Computed values

| Compound | Symmetry | System | measured | Method | Remark | Result |
|---|---|---|---|---|---|---|
| CdGePSb | P1 | P1 order with 58% unlike pairs | - | MACE-MPA-0+D3(BJ) (machine-learned potential) | - | volume 26 Å³/atom |
| Ca₂Sr₂SiGe | P4̄m2 | - | - | PET-MAD-S 1.6 (machine-learned potential) | - | elastic constant C44 16.07 GPa; Poisson's ratio (Hill average) 0.235; longitudinal speed of sound in a polycrystal 4.681 km/s; transverse speed of sound in a polycrystal 2.754 km/s; elastic Debye temperature 280.9 K |
| PbMg₂ZnSe₄ | Pm | on the lattice of PbCd2ZnSe4 | - | HSE | - | computed band gap 1.9 eV |
| NaLiBeGeSe4 | I-4 | -0.5% uniaxial strain along [001] | - | revTPSS | - | computed smallest direct gap 2.479 eV |
| Al₂GaPAs₂ | Imm2 | +4.5% shear strain between [100] and [001] | - | GGA-PBEsol | - | static dielectric constant 12 |
| Cu2HgTiS2Se2 | Fmm2 | - | - | B3PW91 | - | computed band gap 1.4 eV |
| InGaAl₁₀N₁₀As₂ | P1 | +1% uniaxial strain along [100] | - | r²SCAN | - | longest distance from In to its first shell of neighbours 2.230 Å; mean transverse strain -0.266 % |
| GeAs₄S₇ | P3̄m1 | on the lattice of GeSb4S7 | - | GLLB-SC | - | computed band gap 0.5 eV |
| MgTcF₆ | R3̄ | at 10 GPa | - | r²SCAN | - | volume 11 Å³/atom |
| C15H10O2 | P-1 | at 2 GPa | C15H10O2 (P-1): a = 3.89, b = 9.384, c = 14.852 Å (single crystal, 296 K, single-crystal X-ray diffraction, on the paper's own axes) | r²SCAN+D3(BJ) | - | lattice constant a 3.548 Å; lattice constant b 9.069 Å; lattice constant c 14.42 Å; density 1.646 g/cm³; mean distance to the nearest neighbour 1.147 Å; longest distance from O to its first shell of neighbours 1.235 Å |
| VW3S2Se6 | P-6m2 | - | - | r²SCAN+D3(BJ) | - | net magnetic moment 0.1 μB/atom |
| Au₉AlSn₂ | P4/mmm | - | - | GGA-PBEsol | - | formation energy -0.1 eV/atom |
| CuSiP₂ | Ima2 | - | - | r²SCAN | - | density 3.616 g/cm³; mean distance to the nearest neighbour 2.233 Å; lattice constant a 7.351 Å; lattice constant b 7.520 Å; lattice constant c 10.21 Å; mean distance from the Cu site to its 4 nearest neighbours 2.244 Å |
| YMn₂Co₂ | I4/mmm | - | - | GGA-PBEsol | not the ground state | volume 14 Å³/atom |
| C₆Cl₂N₄S₂ | P2₁/c | - | - | rVV10 | doubtful | hole mass (harmonic mean over directions) 4.039 m_e |
| TaSi7C3Ge5 | R3m | - | - | GGA-PBEsol | - | volume 17 Å³/atom |
| LiIr₂AuO₆ | R3 | - | - | LDA | - | density of states within about 0.2 eV of the Fermi level 0.624 states/eV per atom |
| Ti₄PdPtNi₂Si₄ | Pm | on the lattice of Hf4PdPtNi2Si4 | - | HSE | - | computed band gap 0.9 eV |
| Ca₃ScAu₄ | P4/mmm | -4.5% biaxial strain in the (001) plane, other dimensions held | - | GGA-PBEsol | - | computed band gap 0.0 eV |
| GaAl₅P₅As | P3m1 | -2.4% biaxial strain in the (0001) plane | - | sX-LDA | - | computed band gap 1.3 eV |
| Sr₃NiO₄ | Pm3̄m | on the lattice of Sr3PbO4 | - | r²SCAN+rVV10 | doubtful | mean electron effective mass 1.32 m_e |
| Ge3S5Te | P3m1 | - | - | HSE | doubtful: it includes the strain energy of another functional's geometry | formation energy -0.1 eV/atom |
| CdSc₂HfO₆ | P6̄m2 | - | - | vdW-DF-cx | doubtful: it includes the strain energy of another functional's geometry | formation energy -2.9 eV/atom |
| CoCu5 | C2/m | - | - | LDA | - | density of states within about 0.2 eV of the Fermi level 0.887 states/eV per atom; spin polarisation near the Fermi level -56.78 %; largest spin moment on one atom 1.098 μB |
| Sn2SeTe | - | sheet | - | GW (G0W0@r²SCAN) | - | computed smallest direct gap 1.084 eV |
| In₂SnF₄ | I4/mmm | - | - | HLE17 | - | mean electron effective mass 0.39 m_e |
| Sr2Ba2Mg2P2BiSb | Cm | - | - | BLYP | - | hole mass (harmonic mean over directions) 0.327 m_e |
| HfPtGe | Pnma | - | - | GGA-PBEsol | - | computed band gap 0.0 eV |
| CaF₂ | P6₃/mmc | - | CaF2 (Fm-3m): volume = 13.59 Å³/atom (298 K, diffraction) | GGA-PBEsol | - | volume 12 Å³/atom |
| Cd₃SnS₃Se | P4/mmm | on the lattice of Cd3ZnS3Se | - | r²SCAN | - | computed band gap 0.0 eV |
| Nb₄V₂Mo₃ | P3̄m1 | +1% biaxial strain in the (0001) plane | - | OFR2 | - | density of states within about 0.2 eV of the Fermi level 1.050 states/eV per atom |
| Ca₂CoPt₃ | R3̄m | - | - | HSE | not the ground state | density of states within about 0.2 eV of the Fermi level 0.373 states/eV per atom; spin polarisation near the Fermi level 7.73 %; largest spin moment on one atom 2.022 μB |